Simulation summary

At the DFT-PBEsol level, MgZn₂Se₃ (I4̄m2) shows an elastic constant C13 of 49.07 GPa, an elastic constant C33 of 79.17 GPa, an elastic constant C44 of 30.25 GPa, a Poisson's ratio (Hill average) of 0.329, a longitudinal speed of sound in a polycrystal of 4.396 km/s and a transverse speed of sound in a polycrystal of 2.220 km/s.
At the DFT-PBEsol level, TaTiC₂ (R3̄m) shows an elastic constant C13 of 171.4 GPa, an elastic constant C33 of 549.7 GPa, an elastic constant C44 of 238.1 GPa, a Poisson's ratio (Hill average) of 0.207, a longitudinal speed of sound in a polycrystal of 7.699 km/s and a transverse speed of sound in a polycrystal of 4.679 km/s.
According to DFT-PBEsol, CaCrO4 (I41/amd) has an elastic constant C13 of 47.53 GPa, an elastic constant C33 of 187.7 GPa, an elastic constant C44 of 32.41 GPa, a Poisson's ratio (Hill average) of 0.331, a longitudinal speed of sound in a polycrystal of 6.051 km/s and a transverse speed of sound in a polycrystal of 3.039 km/s.
According to DFT-PBEsol, TaRuNiAl (P4mm) has an elastic constant C13 of 196.7 GPa, an elastic constant C33 of 252.8 GPa, an elastic constant C44 of 92.51 GPa, a Drude plasma energy (mean over directions) of 4.742 eV, a Drude plasma energy (in the basal plane) of 4.784 eV and a Drude plasma energy (along c) of 4.657 eV.
According to DFT-PBEsol, defect chalcopyrite CdGa2S4 (I-4) has an elastic constant C13 of 34.65 GPa, an elastic constant C33 of 58.54 GPa, an elastic constant C44 of 34.14 GPa, a Poisson's ratio (Hill average) of 0.267, a longitudinal speed of sound in a polycrystal of 4.194 km/s and a transverse speed of sound in a polycrystal of 2.366 km/s.
According to DFT-PBEsol, MgSnN2 (R-3m) has an elastic constant C13 of 57.12 GPa, an elastic constant C33 of 343.2 GPa, an elastic constant C44 of 101.9 GPa, a Poisson's ratio (Hill average) of 0.206, a longitudinal speed of sound in a polycrystal of 7.275 km/s and a transverse speed of sound in a polycrystal of 4.426 km/s.
According to DFT-PBEsol, LiBi (P4/mmm) has an elastic constant C13 of 25.69 GPa, an elastic constant C33 of 43.09 GPa, an elastic constant C44 of 9.45 GPa, a Poisson's ratio (Hill average) of 0.341, a longitudinal speed of sound in a polycrystal of 2.732 km/s and a transverse speed of sound in a polycrystal of 1.342 km/s.
According to DFT-PBEsol, InAlP2 (P3m1) (+0.8% biaxial strain in the (0001) plane) has an elastic constant C13 of 37.87 GPa, an elastic constant C33 of 147.8 GPa, an elastic constant C44 of 30.52 GPa, an energy relative to the unstrained cell of 1.441 meV/atom, a mean in-plane stress, positive in tension of 1.254 GPa and a Poisson's ratio (Hill average) of 0.281.
According to DFT-PBEsol, WAlN₂ (P3m1) has an elastic constant C13 of 161.8 GPa, an elastic constant C33 of 576.6 GPa, an elastic constant C44 of 70.07 GPa, a Drude plasma energy (mean over directions) of 3.465 eV, a Drude plasma energy (in the basal plane) of 3.227 eV and a Drude plasma energy (along c) of 3.898 eV.
According to DFT-PBEsol, Al₂GaP₂As (I4̄m2) has an elastic constant C13 of 60.09 GPa, an elastic constant C33 of 123.4 GPa, an elastic constant C44 of 57.99 GPa, a Poisson's ratio (Hill average) of 0.264, a Vickers hardness (empirical estimate) of 6.845 GPa and a longitudinal speed of sound in a polycrystal of 6.437 km/s.
At the DFT (LDA) level, NiCuAl (P3m1) shows an elastic constant C13 of 109.4 GPa, an elastic constant C33 of 330.2 GPa, an elastic constant C44 of 62.25 GPa, a Poisson's ratio (Hill average) of 0.332, a longitudinal speed of sound in a polycrystal of 5.952 km/s and a transverse speed of sound in a polycrystal of 2.983 km/s.
According to DFT-PBEsol, TaIrCo₂ (P4/mmm) has an elastic constant C13 of 203.1 GPa, an elastic constant C33 of 443.6 GPa, an elastic constant C44 of 205.6 GPa, a Poisson's ratio (Hill average) of 0.267, a longitudinal speed of sound in a polycrystal of 5.678 km/s and a transverse speed of sound in a polycrystal of 3.201 km/s.
At the DFT-r2SCAN level, WGeTi (I4mm) shows an elastic constant C13 of 118.8 GPa, an elastic constant C33 of 380.9 GPa, an elastic constant C44 of 98.76 GPa, a Poisson's ratio (Hill average) of 0.272, a longitudinal speed of sound in a polycrystal of 5.535 km/s and a transverse speed of sound in a polycrystal of 3.099 km/s.
At the DFT-PBEsol level, HfSiC₂ (P3m1) shows an elastic constant C13 of 133.3 GPa, an elastic constant C33 of 237.7 GPa, an elastic constant C44 of 45.26 GPa, a Poisson's ratio (Hill average) of 0.338, a longitudinal speed of sound in a polycrystal of 5.887 km/s and a transverse speed of sound in a polycrystal of 2.911 km/s.
According to DFT-PBEsol, ilmenite-type magnesium metagermanate (R3̄) has an elastic constant C13 of 84.36 GPa, an elastic constant C33 of 291.7 GPa, an elastic constant C44 of 85.59 GPa, a Poisson's ratio (Hill average) of 0.264, a longitudinal speed of sound in a polycrystal of 7.946 km/s and a transverse speed of sound in a polycrystal of 4.502 km/s. In experiments on it, the longitudinal speed of sound is 7.97 km/s (ilmenite structure, polycrystal) and the transverse speed of sound is 4.21 km/s (ilmenite structure, polycrystal).
According to PBEsol+D3, Zn₃STe₂ (I4̄m2) has an elastic constant C13 of 64.82 GPa, an elastic constant C33 of 92.17 GPa, an elastic constant C44 of 31.99 GPa, a Poisson's ratio (Hill average) of 0.352, a longitudinal speed of sound in a polycrystal of 4.345 km/s and a transverse speed of sound in a polycrystal of 2.079 km/s.
According to DFT-PBEsol, NaPb (P4/mmm) has an elastic constant C13 of 19.66 GPa, an elastic constant C33 of 37.17 GPa, an elastic constant C44 of 15.97 GPa, a Poisson's ratio (Hill average) of 0.267, a longitudinal speed of sound in a polycrystal of 2.612 km/s and a transverse speed of sound in a polycrystal of 1.472 km/s.
According to DFT-r2SCAN, ScInN2 (R-3m) has an elastic constant C13 of 99.16 GPa, an elastic constant C33 of 377.7 GPa, an elastic constant C44 of 91.84 GPa, a Poisson's ratio (Hill average) of 0.256, a longitudinal speed of sound in a polycrystal of 7.399 km/s and a transverse speed of sound in a polycrystal of 4.235 km/s.
According to DFT (LDA), InB₃P₄ (I4̄2m) has an elastic constant C13 of 84.01 GPa, an elastic constant C33 of 238.7 GPa, an elastic constant C44 of 115.9 GPa, a Poisson's ratio (Hill average) of 0.207, a Vickers hardness (empirical estimate) of 14.88 GPa and a longitudinal speed of sound in a polycrystal of 8.146 km/s.
At the DFT-PBEsol level, AlB2-type TaB2 (P6/mmm) shows an elastic constant C13 of 210.6 GPa, an elastic constant C33 of 487.8 GPa, an elastic constant C44 of 230.2 GPa, a Poisson's ratio (Hill average) of 0.226, a longitudinal speed of sound in a polycrystal of 6.993 km/s and a transverse speed of sound in a polycrystal of 4.160 km/s.
According to DFT-PBEsol, ScGaPAs (R3m) has an elastic constant C13 of 48.19 GPa, an elastic constant C33 of 122.2 GPa, an elastic constant C44 of 0.50 GPa and a Poisson's ratio (Hill average) of 0.437.
According to DFT-r2SCAN, PtAg (P4/mmm) has an elastic constant C13 of 139.7 GPa, an elastic constant C33 of 208.3 GPa, an elastic constant C44 of 52.61 GPa, a Drude plasma energy (mean over directions) of 7.002 eV, a Drude plasma energy (in the basal plane) of 7.843 eV and a Drude plasma energy (along c) of 4.905 eV.
At the DFT-PBEsol level, YScIn₂N₄ (R3m) shows an elastic constant C13 of 97.03 GPa, an elastic constant C33 of 343.3 GPa, an elastic constant C44 of 94.22 GPa, a Poisson's ratio (Hill average) of 0.254, a longitudinal speed of sound in a polycrystal of 6.891 km/s and a transverse speed of sound in a polycrystal of 3.955 km/s.
According to DFT-PBEsol, TiTaRu₂ (P4/mmm) has an elastic constant C13 of 227.7 GPa, an elastic constant C33 of 316.0 GPa, an elastic constant C44 of 94.40 GPa, a Poisson's ratio (Hill average) of 0.358, a longitudinal speed of sound in a polycrystal of 5.433 km/s and a transverse speed of sound in a polycrystal of 2.554 km/s.
At the DFT-PBEsol level, potassium lanthanum sulfide (KLaS₂) (R3̄m) shows an elastic constant C13 of 23.42 GPa, an elastic constant C33 of 56.40 GPa, an elastic constant C44 of 22.24 GPa, a Poisson's ratio (Hill average) of 0.253, a longitudinal speed of sound in a polycrystal of 4.504 km/s and a transverse speed of sound in a polycrystal of 2.590 km/s.
At the DFT-PBEsol level, NiAs-type platinum monobismuthide shows an elastic constant C13 of 88.96 GPa, an elastic constant C33 of 229.2 GPa, an elastic constant C44 of 34.44 GPa, a Poisson's ratio (Hill average) of 0.376, a longitudinal speed of sound in a polycrystal of 3.356 km/s and a transverse speed of sound in a polycrystal of 1.494 km/s.
At the DFT-PBEsol level, NiRuAl (P3m1) shows an elastic constant C13 of 117.8 GPa, an elastic constant C33 of 440.5 GPa, an elastic constant C44 of 82.17 GPa, a Drude plasma energy (mean over directions) of 3.413 eV, a Drude plasma energy (in the basal plane) of 3.332 eV and a Drude plasma energy (along c) of 3.572 eV.
According to DFT-PBE, ScInAlN₃ (P3m1) has an elastic constant C13 of 84.89 GPa, an elastic constant C33 of 416.2 GPa, an elastic constant C44 of 102.5 GPa, a Poisson's ratio (Hill average) of 0.253, a longitudinal speed of sound in a polycrystal of 7.814 km/s and a transverse speed of sound in a polycrystal of 4.496 km/s.
According to DFT-PBEsol, cassiterite (tin dioxide) has an elastic constant C13 of 144.1 GPa, an elastic constant C33 of 406.0 GPa, an elastic constant C44 of 89.66 GPa and a Poisson's ratio (Hill average) of 0.301. In experiments on it, the C13 is 155.5 GPa (single crystal), the C33 is 449.6 GPa (cassiterite (rutile structure), 298 K), the C44 is 103 GPa (single crystal, ultrasonic pulse superposition) and the Poisson's ratio is 0.29 (single crystal, Voigt-Reuss-Hill average of ultrasonic elastic constants).
At the DFT-PBEsol level, lithium cyanamide (Li₂CN₂) (I4/mmm) (pressurized to 3 GPa) shows an elastic constant C13 of 57.69 GPa, an elastic constant C33 of 167.0 GPa, an elastic constant C44 of 1.58 GPa and a Poisson's ratio (Hill average) of 0.421.
According to DFT-PBEsol, NbIr (P4/mmm) has an elastic constant C13 of 214.5 GPa, an elastic constant C33 of 465.4 GPa, an elastic constant C44 of 148.5 GPa, a Poisson's ratio (Hill average) of 0.319, a longitudinal speed of sound in a polycrystal of 5.363 km/s and a transverse speed of sound in a polycrystal of 2.766 km/s.
According to DFT-PBEsol, AgNCO (R3m) has an elastic constant C13 of 29.11 GPa, an elastic constant C33 of 70.14 GPa, an elastic constant C44 of 1.94 GPa, a Poisson's ratio (Hill average) of 0.445, a longitudinal speed of sound in a polycrystal of 2.875 km/s and a transverse speed of sound in a polycrystal of 0.908 km/s.